Calculated properties

## AlScO3 [P21/m]
r2SCAN meta-GGA results
volume: 12 Å³/atom
experiment: AlScO3 (Pnma): volume 9.30 Å³/atom (293 K, diffraction)

## zinc-blende ZnSe [F-43m], +3% uniaxial strain along [111]
DFT (PBEsol) results
volume: 23 Å³/atom
experiment: unstrained ZnSe (F-43m): volume 22.76 Å³/atom (diffraction)

## B2NP [P3m1], at 4 gigapascals
r2SCAN meta-GGA results
volume: 9 Å³/atom

## PbSnSi2O8 [Cmm2]
DFT (PBEsol) results
volume: 10 Å³/atom

## Li2ClBr [I-42d]
SevenNet-l3i5 (machine-learned potential) results
volume: 23 Å³/atom

## GaIn2Zr3 [P4/mmm]
PET-OMat-S (machine-learned potential) results
volume: 21 Å³/atom

## Hf3C2N [P-3m1]
DFT-LDA results
volume: 12 Å³/atom

## LuSeF [P4/nmm]
PET-MAD-S 1.6 (machine-learned potential) results
volume: 17 Å³/atom

## InAlSe2Te [Cm], -0.8% biaxial strain in the (001) plane
HSE06+D3(BJ) results
volume: 24 Å³/atom

## AlCo3W2 [Cmmm], biaxially strained by -2.4% in the (001) plane
r2SCAN meta-GGA results
volume: 12 Å³/atom

## Sn2RhIrMg4 [P-6m2]
MS-PBEl results
volume: 19 Å³/atom

## BaNiSe3 [P63/mmc]
PET-OMAD-S (machine-learned potential) results
volume: 23 Å³/atom

## TlAgSe [Pnma], biaxially strained by -1.6% in the (010) plane
HSE06 hybrid DFT results
volume: 25 Å³/atom
experiment: unstrained TlAgSe (Pnma): volume 25.11 Å³/atom (diffraction)

## Ni7Mn [Fm-3m], biaxially strained by -0.75% in the (001) plane
r2SCAN meta-GGA results
volume: 11 Å³/atom

## CdFrCl3 [Pm-3m]
PBEsol+D3(BJ)+SOC results
volume: 28 Å³/atom

## Cd2SeTe [P3m1]
DFT-LDA results
volume: 30 Å³/atom

## Sr4Br3Cl5 [Pm]
SevenNet-0 (machine-learned potential) results
volume: 34 Å³/atom

## AgLa5S8 [I-4]
PET-OMat-S+D3(BJ) (machine-learned potential) results
volume: 23 Å³/atom

## Sn2Zn2S3Se [Cm]
DFT (PBEsol) results
volume: 25 Å³/atom

## MgSiN2 [P3m1]
r2SCAN meta-GGA results
volume: 11 Å³/atom

## Mg4PtAu3Ga2 [C2]
PET-OMat-S (machine-learned potential) results
volume: 19 Å³/atom

## Pt9TiHf2 [P-3m1], biaxially strained by -1.5% in the (0001) plane
HSE06 hybrid DFT results
volume: 15 Å³/atom

## CuRhZrSc [F-43m], at 6 gigapascals
DFT-LDA results
volume: 16 Å³/atom

## SbBiTeSe2 [Cm]
r2SCAN+D3(BJ) results
volume: 30 Å³/atom